{"formula": "rhombohedral lanthanum aluminate", "case": "vacant oxygen site neighboring nitrogen replacing oxygen", "xc": "hybrid DFT (HSE06)", "remark": "N_O–v_O(+5) may not be converged", "metastable transition level above valence band (+5/+4) [eV]": 1.02, "metastable transition level below conduction band (+5/+4) [eV]": 4.44}
{"formula": "Ti₃Mo₂Pt", "sg": "#65", "xc": "DFT (r2SCAN)", "field gradient Vzz (Pt) [×10²¹ V/m²]": -13.3, "field gradient's asymmetry (Pt)": 0.08}
{"formula": "Ba2LaZrO6", "sg": "C2/m", "xc": "DFT (r2SCAN)", "spin wave stiffness [meV Å²]": 1700, "exchange stiffness [pJ/m]": 4.0}
{"formula": "Hf₃Mn₂Zn", "sg": "#123", "xc": "r2SCAN + spin-orbit coupling", "magnetic anisotropy constant [MJ/m³]": -11.2, "magnetic anisotropy energy [meV per magnetic atom]": -3.7}
{"formula": "BaAuIn₂Sn", "sg": "#107", "xc": "DFT (r2SCAN)", "quadrupole coupling size (Au) [MHz]": 83.8, "highest NQR line (Au) [MHz]": 41.9}
{"formula": "La₁₂Co₆Ga", "sg": "#204", "xc": "DFT (r2SCAN)", "mean spins by Hirshfeld partitioning (Co) [μB]": 0.84}
{"formula": "PrLuSe3", "sg": "Cmcm", "case": "on the r2SCAN+rVV10 structure", "xc": "G0W0@r2SCAN", "remark": "4f levels left out", "theoretical band gap [eV]": 1.42, "measured": "band gap = 1.56 eV (powder, diffuse reflectance)"}
{"formula": "Mn₂GaN", "sg": "#194", "xc": "r2SCAN + spin-orbit coupling", "magnetic anisotropy constant [MJ/m³]": 0.0061, "magnetic anisotropy energy [meV per magnetic atom]": 0.0009}
{"formula": "Ba₂Rh", "sg": "#186", "xc": "r2SCAN+rVV10", "states at Fermi level [per eV per atom]": 0.47, "unenhanced Sommerfeld coefficient [mJ/(mol K²)]": 3.33}
{"formula": "cubic PbTiO₃(100)/Bi₂GeO₅(100)", "xc": "r2SCAN+rVV10 with HSE06 band edges", "remark": "this method missed its lab check", "conduction offset (film less substrate) [eV]": 0.60}
{"formula": "Rh₂PtSn", "sg": "#123", "xc": "DFT (r2SCAN)", "field gradient Vzz (Pt) [×10²¹ V/m²]": -9.92, "field gradient's asymmetry (Pt)": 0.00}
{"formula": "stannite copper zinc germanium selenide", "case": "on the HSE06 structure", "xc": "G0W0 and the Wannier-Mott model, for the lowest exciton, which may be dark or indirect", "remark": "with the binding by the Wannier–Mott model", "theoretical optical gap [eV]": 0.69, "measured": "Cu2ZnGeSe4 (phase not stated): band gap = 1.63 eV (direct)"}
{"formula": "PtPb2", "sg": "I4/mcm", "xc": "DFT (r2SCAN)", "field gradient Vzz (Pt) [×10²¹ V/m²]": -13.5, "field gradient's asymmetry (Pt)": 0.00, "field gradient's asymmetry (Pb)": 0.49}
{"formula": "barium metaniobate (BaNb₂O₆)", "sg": "#55", "case": "vacant niobium site, in the growth that favours it most", "xc": "r2SCAN with HSE06 band edges", "formation energy with Fermi level at valence band top (charge -4) [eV]": 13.90, "formation energy with Fermi level at valence band top (charge -5) [eV]": 15.35}
{"formula": "Al₂GeO₄F₂", "sg": "#62", "xc": "DFT (r2SCAN)", "hole polaron mass [m_e]": 10}
{"formula": "ZrNb(PO₄)₃", "sg": "#161", "case": "at 300 K", "xc": "DFT (r2SCAN)", "frequency below which heat is carried in 100 nm grains (50%) [cm-1]": 100, "frequency below which heat is carried in 100 nm grains (90%) [cm-1]": 285}